With r2SCAN-L, we obtain for inverse perovskite Sc$_3$InN (ε$_{biax}$ = -1.2% in the (111) plane) a cell volume per atom of 17.4 Å³ per atom. In the lab, unstrained Sc3InN (Pm-3m) shows a volume of 17.60 Å³/atom (diffraction).

With HSE06, we obtain for GaAl7P2As6 in Pm (+1% biaxial strain in the (100) plane) a cell volume per atom of 22.5 Å³ per atom.

Calculations on InPtAu$_6$ in I4/mmm with MACE-MPA-0 (machine-learned potential) yield a cell volume per atom of 18.1 Å³ per atom.

Calculations on CO$_2$ phase III with HSE06+D3 (remark: doubtful: two programs disagree under rVV10) yield a cell volume per atom of 15.2 Å³ per atom. In experiments on CO2 (Pa-3), the volume is 14.82 Å³/atom (150 K, diffraction).

Calculations on LiNaBi$_2$Te$_4$ in P2/m with PBEsol yield a cell volume per atom of 30.4 Å³ per atom.

Calculations on Cs$_2$NaFeI$_6$ in P-3m1 with LDA yield a cell volume per atom of 36.8 Å³ per atom.

Calculations on ScPt$_2$Cd in Fm-3m with SevenNet-l3i5 (machine-learned potential) yield a cell volume per atom of 17.8 Å³ per atom.

With rev-vdW-DF2, we obtain for NbSn3S3Se5 in Pm a cell volume per atom of 25.0 Å³ per atom.

With r2SCAN+rVV10, we obtain for Ir$_3$AgCu$_2$Al$_2$ in Pmmm a cell volume per atom of 13.4 Å³ per atom.

Calculations on NbPd$_2$ in Immm (under an applied pressure of 9 GPa) with r2SCAN yield a cell volume per atom of 15.0 Å³ per atom.

With LDA, we obtain for bcc Ar in Im-3m a cell volume per atom of 30.7 Å³ per atom.

Calculations on RbTaF$_6$ in R-3m with PBEsol yield a cell volume per atom of 18.1 Å³ per atom.

Calculations on VGa$_2$ in Fddd with r2SCAN yield a cell volume per atom of 17.0 Å³ per atom.

Calculations on In in R-3m with SOGGA yield a cell volume per atom of 25.1 Å³ per atom. As measured, In (I4/mmm) has a volume of 25.49 Å³/atom (diffraction).

Calculations on wurtzite ZnSe (-1.5% [1-100] uniaxial strain) with Stillinger-Weber (force field) yield a cell volume per atom of 22.6 Å³ per atom. When unstrained ZnSe (P63mc) is measured, the volume is 22.39 Å³/atom (diffraction).

With r2SCAN, we obtain for ZnCuAl$_4$O$_8$ in F-43m (under an applied pressure of 8 GPa) a cell volume per atom of 9.1 Å³ per atom.

With r2SCAN, we obtain for Hf$_2$InSi$_2$ in Immm a cell volume per atom of 18.0 Å³ per atom.

With r2SCAN, we obtain for VMoNi8 in P4/m (-0.8% uniaxial strain along [100]) a cell volume per atom of 11.0 Å³ per atom.

With PBEsol, we obtain for In4P in P-3m1 a cell volume per atom of 24.3 Å³ per atom.

With r2SCAN, we obtain for La$_6$GeTe$_3$S$_2$ in C2/m a cell volume per atom of 30.8 Å³ per atom.

Calculations on Rb$_3$KCa$_2$Pb$_2$ in Pm (ε$_{biax}$ = +1.5% in the (100) plane) with MS0 yield a cell volume per atom of 54.0 Å³ per atom.

With r2SCAN, we obtain for ZnAsP in P3m1 a cell volume per atom of 17.4 Å³ per atom.

With PBEsol, we obtain for HfZr6N7 in R-3m a cell volume per atom of 11.7 Å³ per atom.

With PBEsol, we obtain for YbBi$_2$O$_4$I in P4/mmm a cell volume per atom of 17.8 Å³ per atom. In experiments on it, the volume is 17.92 Å³/atom (diffraction).

With Stillinger-Weber (force field), we obtain for Cd$_3$ZnS$_2$Te$_2$ in P3m1 a cell volume per atom of 27.8 Å³ per atom.

With rev-vdW-DF2, we obtain for IrSF in P3m1 a cell volume per atom of 15.5 Å³ per atom.

With SevenNet-0 (machine-learned potential), we obtain for NaCuMnSe$_2$ in Cm a cell volume per atom of 21.4 Å³ per atom.

With r2SCAN, we obtain for AgIn3As2Te2 in P-4m2 a cell volume per atom of 31.2 Å³ per atom.

With SevenNet-0+D3(BJ) (machine-learned potential), we obtain for C$_4$H$_8$N$_3$O$_4$P in P1 (under an applied pressure of 4.5 GPa) a cell volume per atom of 8.0 Å³ per atom. When C4H8N3O4P (P1) at ambient pressure is measured, the volume is 9.61 Å³/atom (293 K, diffraction).

With MACE-MPA-0 (machine-learned potential), we obtain for Co$_2$PdSiO$_4$ in Fmm2 (ε$_{biax}$ = -3% in the (001) plane) a cell volume per atom of 12.0 Å³ per atom.

With PBEsol, we obtain for Cu$_4$ZnCdO$_8$ in F-43m a cell volume per atom of 10.7 Å³ per atom.

Calculations on CaIrIn2 in Cmcm with PET-MAD-S 1.6 (machine-learned potential) yield a cell volume per atom of 22.4 Å³ per atom.